Simulation summary

TiPdAgSi (F-43m, cubic) | PET-MAD-S 1.6 (machine-learned potential) | lowest Γ-point phonon frequency excluding acoustic modes (imaginary reported as negative) 148.8 cm-1
Na2HCl (R-3m, rhombohedral) | PBE+D2 | lowest Γ-point phonon frequency excluding acoustic modes (imaginary reported as negative) 147.5 cm-1
magnesium metasilicate (C2/m, monoclinic) | rigid-ion Morse (force field) | lowest Γ-point phonon frequency excluding acoustic modes (imaginary reported as negative) -166.5 cm-1
CdHgSSe (R3m), -1.5% uniaxial strain along [0001] | Stillinger-Weber (force field) | lowest Γ-point phonon frequency excluding acoustic modes (imaginary reported as negative) 65.01 cm-1
PbSn (R-3m, rhombohedral), +3% (10-10) biaxial strain | GGA-PBE | lowest Γ-point phonon frequency excluding acoustic modes (imaginary reported as negative) 21.44 cm-1
Sr3CaSe4 (Cmmm, orthorhombic), under biaxial strain of -2.4% in the (001) plane, other dimensions fixed | PET-OMAD-S+D3(BJ) (machine-learned potential) | lowest Γ-point phonon frequency excluding acoustic modes (imaginary reported as negative) 61.09 cm-1
ZnPbSn2O6 (Cm) | MACE-MPA-0+D3(BJ) (machine-learned potential) | lowest Γ-point phonon frequency excluding acoustic modes (imaginary reported as negative) 58.85 cm-1
InGaP2 (P3m1, trigonal) | r2SCAN meta-GGA | lowest Γ-point phonon frequency excluding acoustic modes (imaginary reported as negative) 48.02 cm-1
HfSSe (P2/m, monoclinic), -3% (100) biaxial strain | PBE+D3(BJ) (remark: doubtful) | lowest Γ-point phonon frequency excluding acoustic modes (imaginary reported as negative) -44.11 cm-1
CoPt (Pmma, orthorhombic) | GGA-PBEsol | lowest Γ-point phonon frequency excluding acoustic modes (imaginary reported as negative) 74.66 cm-1
Mg2HgSTe2 (P3m1, trigonal) | GGA-PBEsol | lowest Γ-point phonon frequency excluding acoustic modes (imaginary reported as negative) 22.27 cm-1
R8 Si (R-3), -0.5% uniaxial strain along [0001] | GGA-PBE | lowest Γ-point phonon frequency excluding acoustic modes (imaginary reported as negative) 129.9 cm-1
AlB5N5P (P3m1, trigonal) | PET-OMAD-S+D3(BJ) (machine-learned potential) | lowest Γ-point phonon frequency excluding acoustic modes (imaginary reported as negative) -49.21 cm-1
palladium ditelluride (Pa-3, cubic) | MACE-MPA-0 (machine-learned potential) | lowest Γ-point phonon frequency excluding acoustic modes (imaginary reported as negative) 41.94 cm-1
Ni2AuSn (Fm-3m, cubic) | GGA-PBE | lowest Γ-point phonon frequency excluding acoustic modes (imaginary reported as negative) 125.2 cm-1
PtSSe, sheet | r2SCAN meta-GGA | lowest Γ-point phonon frequency excluding acoustic modes (imaginary reported as negative) 208.6 cm-1
Hf3InN4 (Pm-3m, cubic) | PET-OMat-S (machine-learned potential) | lowest Γ-point phonon frequency excluding acoustic modes (imaginary reported as negative) 121.2 cm-1
HfZrSi2O8 (C222, orthorhombic), ε_[100] = +0.5%, uniaxial | PET-OMAD-S (machine-learned potential) | lowest Γ-point phonon frequency excluding acoustic modes (imaginary reported as negative) 103.4 cm-1
wurtzite aluminum arsenide (P63mc, hexagonal) | GFN1-xTB (tight binding) | lowest Γ-point phonon frequency excluding acoustic modes (imaginary reported as negative) 38.38 cm-1
Zr3HfO8 (P-43m) | SevenNet-l3i5 (machine-learned potential) | lowest Γ-point phonon frequency excluding acoustic modes (imaginary reported as negative) 40.61 cm-1
2H-copper aluminum oxide, -1.2% (0001) biaxial strain | GGA-PBEsol | lowest Γ-point phonon frequency excluding acoustic modes (imaginary reported as negative) 74.49 cm-1 | relative permittivity ε_r (electronic contribution, averaged over directions) 5.737 [measured: unstrained CuAlO2 (R-3m): electronic permittivity 5.1 (single crystal, in the basal plane, fit to refractive-index dispersion from interference fringes)]
α-zirconium | DFT-LDA | lowest Γ-point phonon frequency excluding acoustic modes (imaginary reported as negative) 51.98 cm-1
CdHgS2 (P3m1, trigonal), -0.75% (0001) biaxial strain | GGA-PBEsol | lowest Γ-point phonon frequency excluding acoustic modes (imaginary reported as negative) 31.74 cm-1
Re3Fe3Pd2 (Amm2, orthorhombic) | MACE-MPA-0 (machine-learned potential) | lowest Γ-point phonon frequency excluding acoustic modes (imaginary reported as negative) 81.16 cm-1
GaAl2P3 (P3m1), on the lattice of GaAl2As3 | GGA-PBE | lowest Γ-point phonon frequency excluding acoustic modes (imaginary reported as negative) 88.13 cm-1
Pt4GeSi (P-6) | MACE-MPA-0 (machine-learned potential) | lowest Γ-point phonon frequency excluding acoustic modes (imaginary reported as negative) -42.16 cm-1
Ge4STe3 (Pm, monoclinic) | SevenNet-l3i5 (machine-learned potential) | lowest Γ-point phonon frequency excluding acoustic modes (imaginary reported as negative) 37.96 cm-1
HgCd7S6Se2 (Cm, monoclinic) | Stillinger-Weber (force field) | lowest Γ-point phonon frequency excluding acoustic modes (imaginary reported as negative) 53.28 cm-1
LaYO3 (P-3m1) | GGA-PBEsol | lowest Γ-point phonon frequency excluding acoustic modes (imaginary reported as negative) 71.49 cm-1
scandium tantalate (Pnc2, orthorhombic) | SevenNet-l3i5 (machine-learned potential) | lowest Γ-point phonon frequency excluding acoustic modes (imaginary reported as negative) 127.7 cm-1
B3PAsSb (P3m1, trigonal) | PET-OMat-S (machine-learned potential) | lowest Γ-point phonon frequency excluding acoustic modes (imaginary reported as negative) 102.8 cm-1
MoNbCo6 (P4/mmm, tetragonal) | SevenNet-l3i5 (machine-learned potential) | lowest Γ-point phonon frequency excluding acoustic modes (imaginary reported as negative) 108.6 cm-1